Calculations on orthorhombic ordered CdS0.5Se0.5 (Pmn21, orthorhombic) ([100]–[010] shear strain: +3.6%) with DFT-PBEsol yield a calculated band gap of 0.76 eV.
With DFT-PBEsol, we obtain for delta-MoN (P63mc) (+1.2% uniaxial strain along [0001]) a volume of 9.9 Å³ per atom. When unstrained MoN (P63mc) is measured, the volume is 10.01 Å³/atom (diffraction).
With DFT-r2SCAN, we obtain for tetragonal Li5TiNAs2 (P4/mmm, tetragonal) a density of states within about 0.2 eV of the Fermi level of 0.105 states/eV per atom, a shear modulus (Hill average) of 52.79 GPa, a Young's modulus (Hill average) of 125.0 GPa, an elastic constant C11 of 110.8 GPa, an elastic constant C12 of 39.05 GPa and an elastic constant C13 of 21.63 GPa.
With GFN1-xTB (tight binding), we obtain for WZ InP (uniaxially strained by +1.6% along [1-100]) a lowest optical phonon at the zone centre (negative if imaginary) of 46.20 cm⁻¹.
With PET-MAD-S 1.6 (machine-learned potential), we obtain for orthorhombic AlAgCu intermetallic (Imma, orthorhombic) a shear modulus (Hill average) of 34.75 GPa and a Young's modulus (Hill average) of 93.26 GPa.
With DFT (LDA), we obtain for tetragonal BaTiO3 (P4mm) (+1.5% biaxial strain in the (100) plane) (remark: without LO-TO splitting) a highest zone-center phonon frequency of 521 cm⁻¹. In experiments on unstrained BaTiO3 (P4mm), the highest zone-centre phonon is 515 cm⁻¹ (single crystal, Raman).
Calculations on Pb3C2Ge (P3m1) with PBE+D3(BJ) yield a formation energy of 1.25 eV per atom.
Calculations on cubic platinum zinc silicide PtZnSi (F-43m, cubic) (same cell size and shape as PtCdSi) with SCAN yield a density of states within about 0.2 eV of the Fermi level of 0.427 states/eV per atom and a mean Fermi velocity of 9.368 10⁵ m/s.